First-principles data

Crystal & Space group & System & experiment & Theory & Remark & Result \\
\hline
Tm5PdGe2 & Cmcm & - & - & revTPSS & - & formation energy from the elements -0.81 eV per atom \\
ScTaB3H & R-3m & - & - & r²SCAN & - & magnetization M 0.00 μB/atom \\
W6MoSe6S8 & R3 & - & - & r2SCAN+rVV10 & - & calculated band gap Eg 1.13 eV \\
Ba4Sc8Ru3RhSb4 & Cmmm & - & - & r2SCAN+rVV10 & - & mean atomic volume 26.0 Å3/atom \\
NbW4 & I4/m & - & - & r²SCAN & - & bulk modulus B0 288 GPa \\
TmI3 & Cmcm & - & - & HSE & 4f levels left out & calculated band gap Eg 2.78 eV \\
Cs2Cd3Te4 & Ibam & Sb_Te defect & - & the study of a defect (r2SCAN+rVV10, along one configuration coordinate) & - & width of the acceptor-related luminescence band at room temperature 0.35 eV; Huang–Rhys parameter S of the defect center 37.7 \\
BaRu6O12 & P4/n & (100) surface & - & the study of adsorption in BEEF-vdW (on RPBE's structures) & - & BEEF-vdW ensemble uncertainty in the H adsorption energy 0.16 eV; BEEF-vdW ensemble uncertainty in the S adsorption energy 0.24 eV; σ_BEEF-vdW(ΔE_ads(H) − ΔE_ads(S)) 0.31 eV \\
Sc2Hf6N7 & Fm-3m & - & - & LDA & - & formation energy from the elements -2.09 eV per atom \\
Y2Ge3S3Br3 & P-31m & - & - & r²SCAN & - & formation energy from the elements -1.38 eV per atom \\
BiSe & R-3m & - & BiSe (P-3m1): formation enthalpy = -44 kJ/mol (298.15 K, solution calorimetry) & r2SCAN+D4 & - & formation energy from the elements -0.30 eV per atom \\
Ba4Mo3O12(AsO4) & C2 & - & - & r²SCAN & - & mean atomic volume 16.6 Å3/atom \\
Hf5InSb3 & P6_3/mcm & - & - & r²SCAN & - & calculated band gap Eg 0.00 eV \\
SrZn12 & Fm-3c & - & - & r²SCAN & - & formation energy from the elements -0.22 eV per atom \\
BaLaYSnOS & P4/mmm & - & - & r2SCAN+rVV10 & - & bulk modulus B0 65 GPa \\
Ga2Al2Ge4TeSe3 & R3m & - & - & r²SCAN & - & bulk modulus B0 26 GPa \\
Pd15Se2 & Cmmm & - & - & r²SCAN & the magnetic order is undecided & max. atomic moment 0.42 Bohr magnetons; saturation magnetisation μ_0M_s 0.06 T; magnitude of the spin polarization at the Fermi level 29 %; energy by which FM order is favored over the best competing order 0.0 meV per magnetic atom \\
Cd3(CO3)(SeO3)(OH)2 & Pnma & - & - & a hybrid's calculation of manganese's light (HSE06 ΔSCF on r2SCAN+U's structure, scaled to measurement) & - & photon energy of Mn(II) emission 1.83 eV \\
Ir2Mo3O12 & R-3c & - & - & HSE & - & calculated Eg^dir 2.86 eV; calculated band gap in the presence of spin-orbit coupling 2.39 eV; mass density 4.87 g cm⁻³; formation energy ΔEcp relative to the most competing phases -30 meV per atom \\
LiIr4Al3 & I4/mmm & - & - & r2SCAN+rVV10 & - & formation energy from the elements -0.87 eV per atom \\
Ti2TaGa2C2 & P-3m1 & (01-12) surface & - & r²SCAN & - & surface formation energy 1.59 J m⁻² \\
Mg2TaN3 & C2/m & - & - & DD-r2SCANH with spin-orbit coupling & - & calculated band gap Eg 2.35 eV \\
RhIn3 & P4_2/mnm & - & - & r²SCAN & - & bulk modulus B0 88 GPa \\
FeCo8 & I4/mmm & - & - & r²SCAN & - & shear modulus 81 GPa; E 215 GPa \\